[r2SCAN] BaPd2S4 (space group P21/m): bulk modulus = 52 GPa
[r2SCAN] Nb3N (space group Pnma): bulk modulus = 207 GPa
[r2SCAN] Sc8NiCu2 (space group C2/m): bulk modulus = 74 GPa
[PBEsol] Zr3AlC2 MAX phase: bulk modulus = 152 GPa
[r2SCAN] Y2Pd5Au5 (space group C2/m): bulk modulus = 139 GPa
[r2SCAN] LaGaSe2 (space group Cmcm): bulk modulus = 59 GPa
[r2SCAN+rVV10] CaGa2I6 (space group R-3): bulk modulus = 16 GPa
[r2SCAN+rVV10] SiAs4Te8 (space group F-43m): bulk modulus = 32 GPa
[r2SCAN] Ge2N3H (space group Cmc21): bulk modulus = 73 GPa
[PBEsol] gold: bulk modulus = 176 GPa [measured: bulk modulus = 167 GPa]
[r2SCAN+U] Sn3WO6 (space group C2/c): bulk modulus = 29 GPa
[r2SCAN] Hf2Nb2C3 (space group R-3m): bulk modulus = 238 GPa
[r2SCAN] erbium orthovanadate (space group I41/amd): bulk modulus = 149 GPa [measured: bulk modulus = 134 GPa (single crystal, single-crystal XRD in helium)]
[r2SCAN] Ti3W(PO4)6 (space group R3): bulk modulus = 64 GPa
[r2SCAN] LaAuBi2 (space group P4/nmm): bulk modulus = 63 GPa
[r2SCAN] NaSr2Ga7 (space group C222): bulk modulus = 48 GPa
[r2SCAN+rVV10] RaTiO3 (space group R3m): bulk modulus = 104 GPa
[r2SCAN] Nb2Ru (space group P-3m1): bulk modulus = 228 GPa
[r2SCAN+rVV10] ordered Cd0.75Zn0.25Te (space group P-43m): bulk modulus = 45 GPa
[r2SCAN] Zr2NiAl3 (space group R-3m): bulk modulus = 131 GPa
[r2SCAN] Mg2Sn2As3P (space group C2): bulk modulus = 55 GPa
[r2SCAN] Sc3Se (space group P-6m2): bulk modulus = 66 GPa
[r2SCAN] Sr3CoON2 (space group P4/mmm): bulk modulus = 80 GPa
[r2SCAN] LaRu4B4 (space group P42/n): bulk modulus = 235 GPa
[r2SCAN+rVV10] RuVTe3 (space group P21/m): bulk modulus = 35 GPa
[r2SCAN] CaIrP (space group I41md): bulk modulus = 124 GPa
[r2SCAN] ScAuIn (space group P-62m): bulk modulus = 104 GPa
[r2SCAN+rVV10] Sc2NiAl4Ge2 (space group I4/mmm): bulk modulus = 106 GPa
[r2SCAN+rVV10] HgZr(AsO4)2 (space group C2/m): bulk modulus = 45 GPa
[r2SCAN] YZnAl (space group P63/mmc): bulk modulus = 75 GPa
[r2SCAN+rVV10] Pb15RuTe24 (space group P1): bulk modulus = 29 GPa
[r2SCAN+rVV10] Ac5SiSe4 (space group I4/m): bulk modulus = 66 GPa